Compound  Space group  Case  Method  Remark  Highest-frequency Γ mode without LO–TO splitting [cm-1]  measured
Cd3Pd  Pm-3m  -  MACE-MPA-0 (machine-learned potential)  without LO-TO splitting  140  -
HfNi2  Fd-3m  on the lattice of HfZn2  DFT-PBEsol  without LO-TO splitting  241  -
GaTh2  I4/mcm  -  DFT (r2SCAN)  without LO-TO splitting  158  -
ZnLaSb2  P4/nmm  -  MACE-MPA-0 (machine-learned potential)  doubtful: it relaxed to a cell whose proportions differ from the given one's by over 8%; without LO-TO splitting  162  -
AlInCu2O4  P-3m1  -  SevenNet-0 (machine-learned potential)  without LO-TO splitting  741  -
PtPdSi  P-62m  -  PET-OMat-S (machine-learned potential)  without LO-TO splitting  386  -
SnCO4  P2  -  DFT-PBEsol  without LO-TO splitting  1328  -
PbHfSr2O6  I4/m  -  DFT (LDA)  without LO-TO splitting  763  -
cinnabar (HgS)  P3_221  under biaxial strain of -2.25% in the (10-10) plane, other dimensions fixed  PBEsol+D3(BJ)  without LO-TO splitting  311  unstrained HgS (P3121): highest zone-centre phonon = 342 cm⁻¹ (Raman and infrared spectroscopy)
WMoO4  P-6m2  +1% uniaxial strain along [1-100]  r2SCAN+rVV10  without LO-TO splitting  738  -
Sr2SbCl  P3m1  in the Ca2SbCl lattice  DFT-PBEsol  without LO-TO splitting  242  -
InAuYMg  F-43m  -  PET-OMat-S (machine-learned potential)  without LO-TO splitting  185  -
ZrPtS2Se2  -  sheet, +0.75% biaxial strain in its plane  DFT-PBEsol  without LO-TO splitting  374  -
CaBa2TeO6  I4/m  -  DFT-PBEsol  without LO-TO splitting  731  CaBa2TeO6 (Fm-3m): highest zone-centre phonon = 748 cm⁻¹ (powder, Raman)
CsCl-type LiHg  Pm-3m  -0.75% uniaxial strain along [110]  DFT-PBEsol  without LO-TO splitting  283  -
rhombohedral TiBaO3  R3m  (0001) biaxial strain, ε = -2%  DFT-PBE  without LO-TO splitting  549  unstrained TiBaO3 (R3m): highest zone-centre phonon = 522 cm⁻¹ (single crystal, Raman scattering)